Formula  Space group  Theory  Volume [Å^3/atom]  experiment
trigonal barium tantalum niobium oxide Ba5Ta2Nb2O15  P-3m1, #164  PBEsol  14.1  -
delta-zinc(II) chloride  -  PBEsol  25.4  ZnCl2 (P21/c): volume 25.10 Å³/atom (diffraction)
cubic Te3Se  Im-3m, #229  r2SCAN  29.6  -
rhombohedral lanthanum aluminium oxide  -  SevenNet-0 (machine-learned potential)  11.1  volume 11.05 Å³/atom (diffraction)
rhombohedral yttrium scandium gallium nitride Y2ScGaN4  R3m, #160  PET-MAD-S 1.6 (machine-learned potential)  12.5  -
tetragonal intermetallic TaAg  P4/nmm, #129  r2SCAN  17.7  -
tetragonal Al3As2Bi  I-4m2, #119  PET-OMat-S (machine-learned potential)  26.6  -
cotunnite-type CaH2  Pnma  PBEsol  11.4  volume 12.23 Å³/atom (293 K, diffraction)
Ru4CoNiAl6  Cmmm  SevenNet-0 (machine-learned potential)  13.1  -
Si2SeS3  C2  PET-OMat-S (machine-learned potential)  24.4  -
tetragonal yttrium indium nitride YInN2  P4/mmm, #123  r2SCAN  13.8  -
half-Heusler MgNiBi  -  PET-OMat-S (machine-learned potential)  20.4  -
trigonal magnesium mercury zinc sulfide MgHgZn2S4  P3m1, #156  PET-OMat-S (machine-learned potential)  22.5  -
cubic Si7C  P-43m, #215  GFN1-xTB (tight binding)  18.9  -
orthorhombic intermetallic ZrTiLi2  Imma, #74  PBE  20.1  -
trigonal cadmium mercury telluride CdHgTe2  P3m1, #156  PET-MAD-S 1.6 (machine-learned potential)  35.4  -
monoclinic Bi3SbSe3Te3  Cm, #8  PBE+D3  31.7  -
1T-TaS2  P-3m1  PBE+D3(BJ)  18.5  TaS2 (Fmm2): volume 35.06 Å³/atom (diffraction)
cubic tungsten gallium sulfide W4GaS8  F-43m, #216  PBE  18.1  -
cubic Al4Sb3As  P-43m, #215  r2SCAN  27.8  -
monoclinic hafnium(IV) oxide  P21/c, #14  PBEsol  11.4  volume 11.53 Å³/atom (diffraction)
tetragonal magnesium zinc oxide MgZnO2  P4/mmm, #123  LDA  9.2  -
hexagonal intermetallic Li2MgPb  P63/mmc, #194  RPBE  23.6  Li2MgPb (Fm-3m): volume 19.49 Å³/atom (diffraction)
trigonal Al8AsP7  P3m1, #156  SevenNet-l3i5 (machine-learned potential)  21.1  -